First-principles data

Task: estimate the rev-vdW-DF2 result for rhombohedral PbSiP₂ in R3m (at 3 GPa).
Answer: lattice constant a 3.683 Å, lattice constant c 24.59 Å, density 5.125 g/cm³, mean distance to the nearest neighbour 2.336 Å, shortest distance from Si to its first shell of neighbours 2.193 Å and longest distance from Si to its first shell of neighbours 2.327 Å

Task: estimate the PBEsol result for ZrMoN2 in P-6m2.
Answer: lattice constant a 2.937 Å, lattice constant c 5.822 Å, density 8.218 g/cm³, mean distance to the nearest neighbour 2.190 Å, shortest distance from Mo to its first shell of neighbours 2.143 Å and longest distance from Mo to its first shell of neighbours 2.143 Å

Q: What does PBE give for hexagonal ZnSe?
A: The lattice constant a is 4.050 Å, the lattice constant c is 6.652 Å, the density is 5.073 g/cm³, the mean distance to the nearest neighbour is 2.483 Å, the shortest distance from Se to its first shell of neighbours is 2.483 Å and the longest distance from Se to its first shell of neighbours is 2.489 Å.
Measurements on it find a = 3.996 Å (wurtzite, 298 K) and a density of 5.26 g/cm³ (wurtzite, 300 K).

Task: estimate the PBE+D3(BJ) result for InSbTe3 in P-1.
Answer: lattice constant a 4.260 Å, lattice constant b 7.374 Å, lattice constant c 10.09 Å, density 6.693 g/cm³ and mean distance to the nearest neighbour 2.981 Å

Task: estimate the r2SCAN result for tetragonal SrAl₂SnO₆ in I-42m (at 6 GPa).
Answer: lattice constant a 5.208 Å, lattice constant c 7.379 Å, density 5.912 g/cm³, mean distance to the nearest neighbour 1.965 Å, shortest distance from O to its first shell of neighbours 1.845 Å and longest distance from O to its first shell of neighbours 2.091 Å

Task: estimate the r2SCAN result for lacunar spinel Mo₄AlS₈ in F-43m (at 1.5 GPa).
Answer: lattice constant a 9.730 Å, density 4.811 g/cm³, mean distance to the nearest neighbour 2.306 Å, shortest distance from S to its first shell of neighbours 2.256 Å, longest distance from S to its first shell of neighbours 2.337 Å and change in volume -1.444 %
Experimentally, Mo4AlS8 (F-43m) at ambient pressure has a = 9.719 Å (diffraction).

Q: What does PBEsol give for monoclinic CuCrOS in Pm?
A: The lattice constant a is 5.447 Å, the lattice constant b is 3.182 Å, the lattice constant c is 5.801 Å, the density is 5.407 g/cm³, the mean distance to the nearest neighbour is 2.032 Å and the β of the conventional cell is 91.90 °.

Task: estimate the PBEsol result for orthorhombic CoCu in Cmmm.
Answer: lattice constant a 5.008 Å, lattice constant b 10.02 Å, lattice constant c 3.459 Å, density 9.370 g/cm³ and mean distance to the nearest neighbour 2.466 Å

Q: What does PBE+U give for NaYCr2O6 in Pmn21?
A: The lattice constant a is 7.462 Å, the lattice constant b is 5.484 Å and the lattice constant c is 5.246 Å.

Task: estimate the PBE+D3(BJ) result for HfTi4Se10 in P-3m1.
Answer: lattice constant a 3.535 Å, lattice constant c 29.37 Å, density 6.060 g/cm³, mean distance to the nearest neighbour 2.569 Å, shortest distance from Ti to its first shell of neighbours 2.551 Å and longest distance from Ti to its first shell of neighbours 2.553 Å

Q: What does PBEsol give for tetragonal Cu₃Te₂ in P4mm (+4.5% equibiaxial strain in (001))?
A: The lattice constant a is 4.173 Å, the lattice constant c is 5.661 Å, the density is 7.508 g/cm³, the mean distance to the nearest neighbour is 2.600 Å, the shortest distance from Cu to its first shell of neighbours is 2.572 Å and the longest distance from Cu to its first shell of neighbours is 2.957 Å.

Task: estimate the r2SCAN result for tetragonal Sr₂MnO₄ in I4/mmm (-1% strain applied along the [110] axis).
Answer: lattice constant a 3.772 Å, lattice constant c 12.55 Å, density 5.473 g/cm³, mean distance to the nearest neighbour 2.083 Å, shortest distance from O to its first shell of neighbours 1.886 Å and longest distance from O to its first shell of neighbours 1.947 Å
In the lab, unstrained Sr2MnO4 (β, K2NiF4 type, I4/mmm) shows a = 3.787, c = 12.496 Å (data taken at 300 and 4.2 K, neutron powder diffraction).

Q: What does PBE+D3(BJ) give for trigonal HfSnS₄ in P-3m1 (+1.6% equibiaxial strain in (0001))?
A: The lattice constant a is 3.690 Å, the lattice constant c is 11.47 Å, the density is 5.224 g/cm³, the mean distance to the nearest neighbour is 2.572 Å, the shortest distance from Hf to its first shell of neighbours is 2.556 Å and the longest distance from Hf to its first shell of neighbours is 2.556 Å.

Task: estimate the PBE result for rhombohedral TiWN₂ in R-3m.
Answer: lattice constant a 3.006 Å, lattice constant c 15.16 Å, density 10.90 g/cm³, mean distance to the nearest neighbour 2.131 Å, shortest distance from Ti to its first shell of neighbours 2.115 Å and longest distance from Ti to its first shell of neighbours 2.115 Å

Q: What does PBEsol give for tetragonal SrPt₂As₂ in P4/nmm?
A: The lattice constant a is 4.433 Å, the lattice constant c is 9.971 Å, the density is 10.64 g/cm³, the mean distance to the nearest neighbour is 2.675 Å, the shortest distance from As to its first shell of neighbours is 2.472 Å and the longest distance from As to its first shell of neighbours is 2.569 Å.

Task: estimate the PBEsol result for Mo7CrN8 in Pmm2 (+1.2% biaxial strain in the (001) plane).
Answer: lattice constant a 2.845 Å, lattice constant b 11.34 Å, lattice constant c 4.831 Å, density 8.902 g/cm³, mean distance to the nearest neighbour 2.122 Å and shortest distance from Mo to its first shell of neighbours 2.107 Å

Task: estimate the LDA result for monoclinic Mg₂TiSn₃O₁₀ in Cm (+1.5% equibiaxial strain in (001)).
Answer: lattice constant a 10.28 Å, lattice constant b 3.924 Å, lattice constant c 9.997 Å, density 5.045 g/cm³, mean distance to the nearest neighbour 1.980 Å and shortest distance from O to its first shell of neighbours 1.843 Å

Task: estimate the PBEsol result for monoclinic Ti₂NbVO₈ in Cm (-2% equibiaxial strain in (001)).
Answer: lattice constant a 12.09 Å, lattice constant b 3.702 Å, lattice constant c 6.666 Å, density 4.272 g/cm³, mean distance to the nearest neighbour 1.846 Å and shortest distance from Ti to its first shell of neighbours 1.821 Å

Q: What does PBE give for orthorhombic Mg₄YMn in Cmcm?
A: The lattice constant a is 3.427 Å, the lattice constant b is 17.65 Å and the lattice constant c is 9.124 Å.

Task: estimate the PBEsol result for rhombohedral Cd₅Zn₃SSe₇ in R3m (-3.6% equibiaxial strain in (0001)).
Answer: lattice constant a 4.000 Å, lattice constant c 84.51 Å, density 5.714 g/cm³, mean distance to the nearest neighbour 2.498 Å, shortest distance from Cd to its first shell of neighbours 2.493 Å and longest distance from Cd to its first shell of neighbours 2.618 Å

Q: What does r2SCAN give for hexagonal SrIn₂As₂ in P6₃/mmc?
A: The lattice constant a is 4.258 Å, the lattice constant c is 18.20 Å, the density is 5.426 g/cm³, the mean distance to the nearest neighbour is 2.810 Å, the shortest distance from In to its first shell of neighbours is 2.722 Å and the longest distance from In to its first shell of neighbours is 2.794 Å.
Experimentally, it has a = 4.215, c = 18.067 Å (hexagonal).

Task: estimate the PBEsol result for hexagonal Ge₃Si₃N₈ in P-6 (-3% equibiaxial strain in (0001)).
Answer: lattice constant a 7.601 Å, lattice constant c 3.039 Å, density 4.522 g/cm³, mean distance to the nearest neighbour 1.741 Å, shortest distance from Si to its first shell of neighbours 1.701 Å and longest distance from Si to its first shell of neighbours 1.746 Å

Task: estimate the PBE+D3(BJ) result for NbW3S8 in Pmm2 (+1% biaxial strain in the (010) plane).
Answer: lattice constant a 3.221 Å, lattice constant b 11.95 Å, lattice constant c 5.588 Å, density 6.957 g/cm³, mean distance to the nearest neighbour 2.419 Å and shortest distance from S to its first shell of neighbours 2.408 Å

Task: estimate the PBEsol result for tetragonal Ca₂CuO₂Cl₂ in I4/mmm (+2.4% equibiaxial strain in (001)).
Answer: lattice constant a 3.921 Å, lattice constant c 14.52 Å, density 3.668 g/cm³, mean distance to the nearest neighbour 2.320 Å, shortest distance from O to its first shell of neighbours 1.961 Å and longest distance from O to its first shell of neighbours 1.961 Å
In the lab, unstrained Ca2CuO2Cl2 (I4/mmm) shows a = 3.868, c = 15.032 Å (single crystal, 293 K, single-crystal X-ray diffraction).